We ran PBEsol+D3(BJ) on Li$_{10}$N$_{3}$Br (P$\bar{6}$m2) and found that its volume is 12 Å³/atom.
When DyVO$_{4}$ (I4$_{1}$/amd) is calculated with PBEsol, the density is 5.835 g/cm³, the mean distance to the nearest neighbour is 1.806 Å, the lattice constant a is 7.121 Å, the lattice constant c is 6.229 Å and the mean distance from Dy to its 8 nearest neighbours is 2.354 Å. As measured, it has a = 7.09, c = 6.27 Å (ZrSiO4 type).
When orthorhombic CsSnBr3 (Pnma) is calculated with HSE06, the formation energy is -1.3 eV/atom.
We ran r2SCAN on Ba2MnZn2As2O2 (I4/mmm) and found that its volume is 19 Å³/atom.
We ran M05 on YCuSe$_{2}$ (P2/m) and found that its calculated band gap is 2.5 eV.
We ran DD-RSH-CAM on HfTi$_{2}$SiC$_{4}$ (P3m1) (+1.6% biaxial strain in the (0001) plane) and found that its calculated band gap is 1.4 eV.
We ran MS1 on Zr$_{2}$CSb (R$\bar{3}$m) and found that its density of states within about 0.2 eV of the Fermi level is 0.548 states/eV per atom and its mean Fermi velocity is 5.377 10⁵ m/s.
We ran PBEsol on CaLa2HfO6 (R3) and found that its bulk modulus is 114 GPa.
When chalcopyrite MgSiSb$_{2}$ is calculated with PBEsol, the shear modulus (Hill average) is 19.18 GPa, the Young's modulus (Hill average) is 50.65 GPa, the elastic constant C11 is 69.76 GPa, the elastic constant C12 is 36.83 GPa and the elastic constant C13 is 39.50 GPa.
When CaLiAl (P$\bar{6}$2m) is calculated with PET-OMat-S (machine-learned potential) (remark: doubtful: it relaxed to a cell whose proportions differ from the given one's by over 8%; without LO-TO splitting), the highest zone-center phonon frequency is 279 cm-1.
When Ca2Al2Se5 (P-3m1) is calculated with optB88-vdW, the formation energy is -1.4 eV/atom.
When MoRu5Si4 (P4/mmm) is calculated with HSE06, the lowest optical phonon at the zone centre (negative if imaginary) is 35.46 cm⁻¹.
When TaNb$_{3}$AsBi$_{3}$ (Pmm2) (-2.4% uniaxial strain along [010]) is calculated with r2SCAN, the longest distance from Ta to its first shell of neighbours is 2.852 Å and the mean transverse strain is 1.011 %.
When MgCoMn$_{3}$O$_{8}$ (P6$_{3}$mc) is calculated with PBEsol+DMFT (remark: not the ground state), the calculated band gap is 2.2 eV.
We ran optB88-vdW on Cu2ZrS3 (C2/m) (remark: doubtful: it includes the strain energy of another functional's geometry) and found that its formation energy is -1.0 eV/atom.
When FeSi-type RuGe (+1% uniaxial strain along [110], other dimensions held) is calculated with HSE06, the calculated smallest direct gap is 0.713 eV. Measurements on unstrained RuGe (B20 cubic, P213) find a band gap of 0.15 eV (ceramic, electrical resistivity).
We ran LDA on PdInSn (Ima2) (remark: doubtful: it includes the strain energy of another functional's geometry) and found that its formation energy is -0.4 eV/atom.
We ran vdW-DF2 on TiSi$_{2}$Se$_{6}$ (P$\bar{3}$1m) (remark: without LO-TO splitting) and found that its highest zone-center phonon frequency is 283 cm-1.
When B11 TiAg is calculated with r2SCAN (remark: without LO-TO splitting), the highest zone-center phonon frequency is 301 cm-1.
When Ga$_{3}$AlAs$_{2}$Sb$_{2}$ (Pmm2) is calculated with PET-OMat-S (machine-learned potential), the elastic Debye temperature is 286.6 K.
We ran OFR2 on CoPdNi$_{2}$N (P4/mmm) and found that its net magnetic moment is 0.6 μB/atom.
When Zr$_{2}$TiTe$_{2}$ (Cmcm) is calculated with r2SCAN+D3(BJ), the mean distance from Ti to its 10 nearest neighbours is 3.110 Å.
We ran r2SCAN on InCuSnS$_{3}$ (P2$_{1}$/m) (remark: doubtful) and found that its static dielectric constant is 35.
We ran PBEsol on PtRhCuAl$_{3}$ (Pmm2) and found that its formation energy is -0.4 eV/atom.